Simulation summary

Task: estimate the DFT-LDA result for ordered Al<sub>0.5</sub>In<sub>0.5</sub> (#123).
Answer: volume 20.5 Å³/atom

As measured, ThSiO4 (I41/amd) has a volume of 13.43 Å³/atom (diffraction).
Task: estimate the r2SCAN meta-GGA result for thorite (thorium silicate).
Answer: volume 13.5 Å³/atom

Q: What does SevenNet-0 (machine-learned potential) give for tetragonal BaSrHf2O6 (I-42m, tetragonal)?
A: The volume is 14.4 Å³/atom.

Q: What does DFT (PBEsol) give for Ge<sub>2</sub>Bi<sub>2</sub>Te<sub>5</sub> (#8)?
A: The volume is 31.3 Å³/atom.

Task: estimate the PBEsol+D3(BJ) result for InSbSe<sub>3</sub> (#160).
Answer: volume 24.1 Å³/atom

Task: estimate the DFT (PBEsol) result for Pb<sub>3</sub>Sn<sub>2</sub>Se<sub>4</sub>S (#8).
Answer: volume 27.0 Å³/atom

Q: What does PBE+U give for natisite-type Li<sub>2</sub>TiGeO<sub>5</sub>?
A: The volume is 11.2 Å³/atom.

In the lab, Se (P3121) shows a volume of 26.10 Å³/atom (diffraction).
Task: estimate the MACE-MPA-0+D3(BJ) (machine-learned potential) result for selenium (Se) (#152) (remark: doubtful: it relaxed to a cell whose proportions differ from the given one's by over 8%).
Answer: volume 28.7 Å³/atom

Task: estimate the DFT (PBEsol) result for Be<sub>2</sub>YTaSi<sub>2</sub> (#164).
Answer: volume 14.5 Å³/atom

Q: What does PET-OMAD-S (machine-learned potential) give for GeSc<sub>2</sub>Se<sub>2</sub>S<sub>2</sub> (#44)?
A: The volume is 21.3 Å³/atom.

In the lab, ZrNBr (Pmmn) shows a volume of 21.37 Å³/atom (diffraction).
Task: estimate the PET-OMat-S+D3(BJ) (machine-learned potential) result for zirconium nitride bromide (ZrNBr) (#166).
Answer: volume 18.6 Å³/atom

Task: estimate the DFT (PBEsol) result for Ca2TiGeO6 (P4/mmm).
Answer: volume 10.9 Å³/atom

Task: estimate the DFT (PBE) result for Eu2STe (P4/mmm).
Answer: volume 30.1 Å³/atom

Q: What does SevenNet-0 (machine-learned potential) give for Nb<sub>3</sub>SbO<sub>10</sub> (#8)?
A: The volume is 14.8 Å³/atom.

Task: estimate the PET-MAD-S 1.6 (machine-learned potential) result for WCoAl (#151).
Answer: volume 13.4 Å³/atom

Q: What does PET-MAD-S 1.6 (machine-learned potential) give for SnBiSbTe<sub>4</sub> (#12)?
A: The volume is 32.4 Å³/atom.